DFT results

HSE06+D3(BJ)-ATM gives an Y<sub>i</sub><sup>0</sup> center in YScSiO<sub>5</sub> (space group C2) (32-site supercell) a computed largest energy gap near the Fermi level of 4.606 eV, a computed gap between the highest occupied and lowest unoccupied levels of 0.862 eV, a total spin moment m<sub>s</sub> of the cell of 1 Bohr magnetons and a maximum local spin moment of 0.428 Bohr magnetons.

PBE gives AlNi (space group C2/m) a N(E) within ~0.4 eV of E<sub>F</sub> of 0.434 states/eV per atom.

PET-OMat-S (machine-learned potential) predicts that lanthanum hexaboride(111) (space group Pm-3m) (slab thickness = 4.8 Å) has a surface energy σ of 1.6 J/m2.

HSE06 predicts that Al<sub>2</sub>NP(11-20) (space group P3m1) (slab thickness = 15.7 Å) has a computed minimum direct band gap of 1.325 eV.

r²SCAN gives TiTaCN (space group R3m) a mean atomic volume of 10 Å³/atom.

LDA gives AlInO<sub>3</sub>(11-20) (space group R3c) (slab thickness = 7.8 Å) an E<sub>vac</sub> − E<sub>VBM</sub> of 6.9 eV.

rev-vdW-DF2 gives orthorhombic antimony selenide a mean atomic volume of 27 Å³/atom. Experiment gives it a volume of 26.92 Å³/atom (diffraction).

PBE predicts that a Sn<sub>Ge</sub> center in A15 Mo<sub>3</sub>Ge (space group Pm-3n) (1 of 8 replaced) has a N(E) within ~0.4 eV of E<sub>F</sub> of 0.533 states/eV per atom.

r²SCAN predicts that Ge substituting for Ga in Ga2S2Te (space group I41md) (1 in 12) has a cell parameter a of 7.159 Å, a unit cell dimension c of 10.22 Å, an average distance from the dopant site to its 4 nearest neighbors of 2.516 Å and a relative change in volume per atom of 0.458 %.

PBEsol predicts that a thin film exposing the (111) face of Ag<sub>3</sub>Au (thickness ≈ 9 Å) has a cell parameter a of 5.737 Å, an avg. NN distance r<sub>NN</sub> of 2.850 Å and a distance between the outermost atomic planes of 6.996 Å.

PBEsol predicts that the (010) surface of Nb2Cr2CN (space group P21/m) (9.1 Å film) (remark: doubtful: a missing or small moment may come from starting with too little spin, or none) has a shortest interatomic distance of 1.898 Å.

PBE gives a 2D form of niobium dioxide (space group P6<sub>3</sub>/mmc) (N = 2 layers) a N(E) within ~0.2 eV of E<sub>F</sub> of 0.691 states/eV per atom.

r2SCAN+SOC gives AuCuSb(010) (space group Pmm2) (slab thickness = 14.7 Å) a computed band gap E<sub>g</sub> of 0.0 eV.

PBE predicts that SrLa<sub>2</sub>O<sub>4</sub> (space group Cmcm) has a mean atomic volume of 18 Å³/atom.

r²SCAN predicts that the (110) surface of cubic Cs3AlF6 (space group Fm-3m) (9.8 Å film) has an avg. NN distance r<sub>NN</sub> of 2.161 Å, a film thickness measured between the outermost atomic centers of 8.759 Å and a shortest interatomic distance of 1.784 Å.

PBE+D3(BJ) gives a 2D form of WSeTe (space group P-3m1) (1-layer-thick film) (remark: doubtful) a CBM effective mass of 0.54 m_e.

r²SCAN predicts that HfMoN<sub>2</sub>O<sub>2</sub> (space group C2/m) has an E<sub>form</sub> of -1.8 eV per atom.

WC gives a Zn<sub>Ga</sub> center (site 1 of 2) in InGa<sub>2</sub>P<sub>3</sub> (space group P3m1) (1 of 8 replaced) (remark: doubtful: it includes the strain energy of another functional's geometry) a ΔE<sub>sub</sub> of 0.8 eV.

LDA predicts that the (100) surface of ZrTiSi2 (space group Pmn21) (9.2 Å film) has a surface energy σ of 2.3 J/m2.

PBEsol+D3 predicts that the (001) surface of ZnSnO3 (space group C2/m) (18.0 Å film) (remark: doubtful: it includes the strain energy of another functional's geometry) has a surface energy σ of 0.9 J/m2.

r²SCAN gives a Hf<sub>Th</sub> center in ThFe<sub>2</sub> (space group Fd-3m) (12.5% Hf-doped) a cell parameter a of 7.425 Å, an average distance from the dopant site to its 16 nearest neighbors of 3.065 Å and a relative change in volume per atom of -2.147 %.

r²SCAN predicts that ScGaN<sub>2</sub>(11-20) (space group P3m1) (slab thickness = 10.1 Å) has an avg. NN distance r<sub>NN</sub> of 1.951 Å, a film thickness measured between the outermost atomic centers of 8.676 Å and a shortest interatomic distance of 1.859 Å.

PBE predicts that L12 PdNi<sub>3</sub>(111) (slab thickness = 4.2 Å) has an avg. NN distance r<sub>NN</sub> of 2.475 Å, a film thickness measured between the outermost atomic centers of 2.327 Å and a shortest interatomic distance of 2.438 Å.

PBE gives a thin film exposing the (0001) face of ScCd<sub>3</sub> (roughly 7 Å in thickness, outermost Cd sites occupied by Hg) a vacuum work function of 4.0 eV.

r2SCAN+rVV10 predicts that a Ge<sub>Si</sub> center in hexagonal yttrium disilicide (25% Ge-doped) has a N(E) within ~0.4 eV of E<sub>F</sub> of 0.479 states/eV per atom.

rigid-ion Morse (force field) predicts that Ba<sub>2</sub>SnTiO<sub>6</sub> (space group Amm2) (remark: doubtful) has a mean atomic volume of 13 Å³/atom.

PBE predicts that TiNb(100) (space group Cmmm) (slab thickness = 6.5 Å) has an avg. NN distance r<sub>NN</sub> of 2.762 Å, a film thickness measured between the outermost atomic centers of 4.673 Å and a shortest interatomic distance of 2.755 Å.

PBE gives hcp lanthanum(10-10) (slab thickness = 6.3 Å) (remark: doubtful: it includes the strain energy of another functional's geometry) a surface energy σ of 0.7 J/m2.

PET-MAD-S 1.6 (machine-learned potential) gives Ta<sub>2</sub>W<sub>2</sub>Mo(010) (space group Fmm2) (slab thickness = 9.1 Å) a surface energy σ of 3.0 J/m2.

PBE+D3(BJ) predicts that a Ga<sub>i</sub><sup>0</sup> center in Ga<sub>5</sub>AlP<sub>6</sub> (space group Pm) (24-atom supercell, referenced to the pure elements) (remark: doubtful: it includes the strain energy of another functional's geometry) has a ΔE<sub>f</sub> of 3.8 eV.

PBE+rVV10L predicts that a Ge<sub>Zn</sub><sup>0</sup> center (site 1 of 2) in Zn<sub>2</sub>SnGeO<sub>6</sub> (space group R3) (40-atom supercell, referenced to the pure elements) (remark: doubtful: it includes the strain energy of another functional's geometry) has a ΔE<sub>f</sub> of 1.8 eV.

PBE predicts that SnSi<sub>3</sub>CGe<sub>3</sub> (space group R3m) has a N(E) within ~0.4 eV of E<sub>F</sub> of 0.055 states/eV per atom.